First-principles data

| Crystal | Symmetry | System | lab value | Method | Result |
|---|---|---|---|---|---|
| CeIn3 | Pm-3m | - | ordered moment = 0.65 μB (AuCu3 type, for Ce) | HSE06+D3 | spin contribution to the Ce magnetic moment 1.00 Bohr magnetons |
| cubic Laves phase LuFe2 | - | - | - | rev-vdW-DF2 | cell volume per atom 14.7 Å^3/atom |
| cubic silver phosphate | - | - | formation enthalpy = -988.31 kJ/mol | r2SCAN0 | formation energy from the elements -1.30 eV/atom |
| β-lead fluoride | - | - | longitudinal speed of sound = 3.407 km/s (fluorite, single crystal, 298 K, Hill average of single-crystal constants, resonance), transverse speed of sound = 1.72 km/s (fluorite, polycrystal), Debye temperature = 219 K (cubic) | r²SCAN | speed of sound for longitudinal waves 3.75 km s⁻¹; transverse sound speed cT 1.77 km s⁻¹; θ_Debye 230 K |
| BiO(IO3) | Pca21 | - | - | vdW-DF3-opt2 | calculated direct band gap 2.47 eV |
| tetragonal lead tungstate | - | using the r²SCAN-relaxed structure | optical gap = 4.2 eV (room-temperature reflectance maximum) | QSGW with the vertex | calculated VBM–CBM gap 5.56 eV |
| samarium aluminate | Pnma | - | shear modulus = 123 GPa (perovskite, isotropic aggregate value) | r2SCAN+D3 | isotropic modulus of rigidity 127 GPa; Young's modulus (isotropic average) 316 GPa; Poisson's ratio (polycrystalline average) 0.241; elastic stiffness constant C11 327 GPa; elastic stiffness constant C12 107 GPa; elastic stiffness constant C13 117 GPa |
| antifluorite magnesium germanide | - | - | shear modulus = 46.9 GPa (single crystal, isotropic average of measured single-crystal elastic constants), C11 = 118 GPa (single crystal, 298 K, adiabatic), C12 = 23 GPa | AM05 | isotropic modulus of rigidity 44.2 GPa; Young's modulus (isotropic average) 103 GPa; Poisson's ratio (polycrystalline average) 0.169; elastic stiffness constant C11 112 GPa; elastic stiffness constant C12 22.0 GPa; elastic stiffness constant C13 22.0 GPa |